DFT results

PET-OMat-S (machine-learned potential) run on simple cubic Sn finished: arithmetic mean of the Voigt and Reuss shear moduli = 15.06 GPa, VRH Young's modulus = 40.78 GPa, elastic stiffness coefficient c11 = 120.2 GPa, elastic stiffness coefficient c12 = 9.82 GPa, elastic stiffness coefficient c44 = 3.67 GPa, Voigt-Reuss-Hill Poisson ratio ν_VRH = 0.354 [observed: Sn (I41/amd): Poisson's ratio = 0.36; Sn (tetragonal, I41/amd): shear modulus = 18.4 GPa; Sn (β, I41/amd): Young's modulus = 50 GPa (298 K)]
PET-MAD-S 1.6 (machine-learned potential) run on In2 N3 Y1 [P-3m1], in the unit cell of YSc2N3 finished: arithmetic mean of the Voigt and Reuss shear moduli = 118.9 GPa, VRH Young's modulus = 305.3 GPa, elastic stiffness coefficient c11 = 416.0 GPa, elastic stiffness coefficient c12 = 161.7 GPa, elastic stiffness coefficient c13 = 140.8 GPa, elastic stiffness coefficient c33 = 404.4 GPa
SevenNet-0 (machine-learned potential) run on Co3 Fe3 O8 [R-3m] finished: arithmetic mean of the Voigt and Reuss shear moduli = 43.31 GPa, VRH Young's modulus = 103.3 GPa, elastic stiffness coefficient c11 = 134.8 GPa, elastic stiffness coefficient c12 = 27.67 GPa, elastic stiffness coefficient c13 = 14.78 GPa, elastic stiffness coefficient c33 = 122.4 GPa
SevenNet-0 (machine-learned potential) run on Fe2CoMnNi4 [Pmmm] finished: arithmetic mean of the Voigt and Reuss shear moduli = 51.78 GPa, VRH Young's modulus = 137.8 GPa, Voigt-Reuss-Hill Poisson ratio ν_VRH = 0.330, speed of sound (longitudinal, polycrystalline) = 4.918 km s⁻¹, isotropic aggregate VS = 2.475 km s⁻¹, ΘD (elastic) = 368.2 K
SevenNet-0 (machine-learned potential) run on Hg2 Mg1 S2 Se1 [P3m1] finished: arithmetic mean of the Voigt and Reuss shear moduli = 12.70 GPa, VRH Young's modulus = 34.84 GPa, elastic stiffness coefficient c11 = 64.11 GPa, elastic stiffness coefficient c12 = 40.43 GPa, elastic stiffness coefficient c13 = 30.50 GPa, elastic stiffness coefficient c33 = 74.18 GPa
PET-MAD-S 1.6 (machine-learned potential) run on As1 Ga1 In2 Sb2 [C2/m], C2-type order, 50% pairs of dissimilar atoms finished: arithmetic mean of the Voigt and Reuss shear moduli = 21.15 GPa, VRH Young's modulus = 56.28 GPa, highest Γ-point phonon frequency of the simulation cell = 154.7 cm⁻¹, total-energy difference E − E(ordered Imm2) = -5.148 meV atom⁻¹, Voigt-Reuss-Hill Poisson ratio ν_VRH = 0.331, speed of sound (longitudinal, polycrystalline) = 3.486 km s⁻¹
PET-OMat-S (machine-learned potential) run on rock-salt ZnO [Fm-3m] finished: arithmetic mean of the Voigt and Reuss shear moduli = 56.62 GPa, VRH Young's modulus = 151.9 GPa, elastic stiffness coefficient c11 = 250.6 GPa, elastic stiffness coefficient c12 = 122.2 GPa, elastic stiffness coefficient c13 = 107.5 GPa, elastic stiffness coefficient c33 = 265.9 GPa [observed: ZnO (P63mc): Young's modulus = 125 GPa (polycrystal, 298 K); ZnO (hexagonal, P63mc): shear modulus = 45 GPa (polycrystal, 293 K)]
PET-MAD-S 1.6 (machine-learned potential) run on WC-type NbN [P-6m2], in the unit cell of WN finished: arithmetic mean of the Voigt and Reuss shear moduli = 235.6 GPa, VRH Young's modulus = 565.4 GPa, elastic stiffness coefficient c11 = 595.9 GPa, elastic stiffness coefficient c12 = 169.2 GPa, elastic stiffness coefficient c13 = 152.9 GPa, elastic stiffness coefficient c33 = 689.6 GPa [observed: unstrained NbN (phase not stated): shear modulus = 156 GPa (isotropic average); unstrained NbN (ε, hexagonal, P63/mmc): Young's modulus = 480 GPa]
MACE-MPA-0 (machine-learned potential) run on Ge2 O6 Ti1 Zr1 [R3m] finished: arithmetic mean of the Voigt and Reuss shear moduli = 29.91 GPa, VRH Young's modulus = 80.98 GPa, ΔE relative to Pmm2 = -105.8 meV atom⁻¹, Voigt-Reuss-Hill Poisson ratio ν_VRH = 0.354, speed of sound (longitudinal, polycrystalline) = 5.417 km s⁻¹, isotropic aggregate VS = 2.576 km s⁻¹
MACE-MPA-0 (machine-learned potential) run on O4 P1 Ta1 [Cmmm] finished: arithmetic mean of the Voigt and Reuss shear moduli = 93.21 GPa, VRH Young's modulus = 227.7 GPa, Voigt-Reuss-Hill Poisson ratio ν_VRH = 0.222, speed of sound (longitudinal, polycrystalline) = 5.927 km s⁻¹, isotropic aggregate VS = 3.545 km s⁻¹, ΘD (elastic) = 536.9 K
GFN1-xTB (tight binding) run on R8 Si [R-3] finished: arithmetic mean of the Voigt and Reuss shear moduli = 43.70 GPa, VRH Young's modulus = 109.1 GPa, elastic stiffness coefficient c11 = 139.8 GPa, elastic stiffness coefficient c12 = 43.37 GPa, elastic stiffness coefficient c13 = 46.22 GPa, elastic stiffness coefficient c33 = 103.8 GPa [observed: Si (Fd-3m): shear modulus = 68.9 GPa, Young's modulus = 161 GPa (polycrystal, polysilicon)]
PET-OMat-S (machine-learned potential) run on TiTa3Nb2C3 [Cm] finished: arithmetic mean of the Voigt and Reuss shear moduli = 97.27 GPa, VRH Young's modulus = 253.2 GPa, Voigt-Reuss-Hill Poisson ratio ν_VRH = 0.301, speed of sound (longitudinal, polycrystalline) = 5.638 km s⁻¹, isotropic aggregate VS = 3.006 km s⁻¹, ΘD (elastic) = 415.6 K
Tersoff (force field) run on SiGe [P3m1] finished: arithmetic mean of the Voigt and Reuss shear moduli = 55.84 GPa, VRH Young's modulus = 137.8 GPa, elastic stiffness coefficient c11 = 165.7 GPa, elastic stiffness coefficient c12 = 53.24 GPa, elastic stiffness coefficient c13 = 40.32 GPa, elastic stiffness coefficient c33 = 176.6 GPa
PET-OMat-S (machine-learned potential) run on NaCl-type HgTe, rock-salt (B1) input geometry finished: arithmetic mean of the Voigt and Reuss shear moduli = 18.84 GPa, VRH Young's modulus = 50.38 GPa, ΔE relative to P3221 = 117.7 meV atom⁻¹, Voigt-Reuss-Hill Poisson ratio ν_VRH = 0.337, speed of sound (longitudinal, polycrystalline) = 2.859 km s⁻¹, isotropic aggregate VS = 1.418 km s⁻¹ [observed: HgTe (F-43m): shear modulus = 14.6 GPa (290 K, Hill average from single-crystal stiffnesses), Young's modulus = 39.4 GPa (290 K, Hill average from single-crystal stiffnesses), Poisson's ratio = 0.344 (isotropic average of measured elastic constants), longitudinal speed of sound = 2.76 km/s (298 K)]
MACE-MPA-0 (machine-learned potential) run on Mg1 O2 S1 V1 [P4/mmm] finished: arithmetic mean of the Voigt and Reuss shear moduli = 36.04 GPa, VRH Young's modulus = 95.07 GPa, elastic stiffness coefficient c11 = 342.6 GPa, elastic stiffness coefficient c12 = 98.77 GPa, elastic stiffness coefficient c13 = 21.92 GPa, elastic stiffness coefficient c33 = 68.38 GPa
GGA-PBEsol run on F4 Li1 Sc1 [Cmmm], at 1 gigapascals finished: arithmetic mean of the Voigt and Reuss shear moduli = 33.31 GPa, VRH Young's modulus = 85.92 GPa
PET-OMat-S (machine-learned potential) run on Co1 Fe1 Ni1 Pt1 [Pmmm] finished: arithmetic mean of the Voigt and Reuss shear moduli = 96.29 GPa, VRH Young's modulus = 244.9 GPa
PET-OMat-S (machine-learned potential) run on Cr1 N3 Ti1 V1 [P3m1] finished: arithmetic mean of the Voigt and Reuss shear moduli = 131.4 GPa, VRH Young's modulus = 335.1 GPa, elastic stiffness coefficient c11 = 422.1 GPa, elastic stiffness coefficient c12 = 166.9 GPa, elastic stiffness coefficient c13 = 174.2 GPa, elastic stiffness coefficient c33 = 361.1 GPa
PET-OMAD-S+D3(BJ) (machine-learned potential) run on rhombohedral LaOF [R-3m] finished: arithmetic mean of the Voigt and Reuss shear moduli = 84.90 GPa, VRH Young's modulus = 205.8 GPa, elastic stiffness coefficient c11 = 262.6 GPa, elastic stiffness coefficient c12 = 4.87 GPa, elastic stiffness coefficient c13 = 87.53 GPa, elastic stiffness coefficient c33 = 188.5 GPa
PET-OMat-S (machine-learned potential) run on Co4 Ge3 Si1 [R3] finished: arithmetic mean of the Voigt and Reuss shear moduli = 79.77 GPa, VRH Young's modulus = 205.8 GPa, elastic stiffness coefficient c11 = 277.7 GPa, elastic stiffness coefficient c12 = 112.8 GPa, elastic stiffness coefficient c13 = 97.94 GPa, elastic stiffness coefficient c33 = 294.7 GPa
SevenNet-l3i5 (machine-learned potential) run on NaY2FeO6 [R-3] finished: arithmetic mean of the Voigt and Reuss shear moduli = 22.29 GPa, VRH Young's modulus = 60.47 GPa, elastic stiffness coefficient c11 = 162.7 GPa, elastic stiffness coefficient c12 = 72.06 GPa, elastic stiffness coefficient c13 = 19.15 GPa, elastic stiffness coefficient c33 = 113.2 GPa
GGA-PBE run on Mg2 O4 Sn1 [Pbam] finished: arithmetic mean of the Voigt and Reuss shear moduli = 76.82 GPa, VRH Young's modulus = 192.7 GPa, ΔE relative to Imma = 41.53 meV atom⁻¹, Voigt-Reuss-Hill Poisson ratio ν_VRH = 0.254, speed of sound (longitudinal, polycrystalline) = 6.992 km s⁻¹ [observed: Mg2 O4 Sn1 (spinel, Fd-3m): longitudinal speed of sound = 6.83 km/s (polycrystal)]
GGA-PBE run on cubic BaTiO3 [Pm-3m] finished: arithmetic mean of the Voigt and Reuss shear moduli = 106.4 GPa, VRH Young's modulus = 261.8 GPa, elastic stiffness coefficient c11 = 279.6 GPa, elastic stiffness coefficient c12 = 102.8 GPa, elastic stiffness coefficient c44 = 120.4 GPa [observed: Young's modulus = 120 GPa (cubic, ceramic, above Tc), C11 = 214 GPa (cubic), C12 = 140 GPa (cubic), C44 = 108 GPa (cubic, single crystal, paraelectric phase); BaTiO3 (P4mm): shear modulus = 37 GPa (298 K)]
MACE-MPA-0 (machine-learned potential) run on Ge2 Mo1 Si2 Ta1 [Amm2] finished: arithmetic mean of the Voigt and Reuss shear moduli = 130.2 GPa, VRH Young's modulus = 315.3 GPa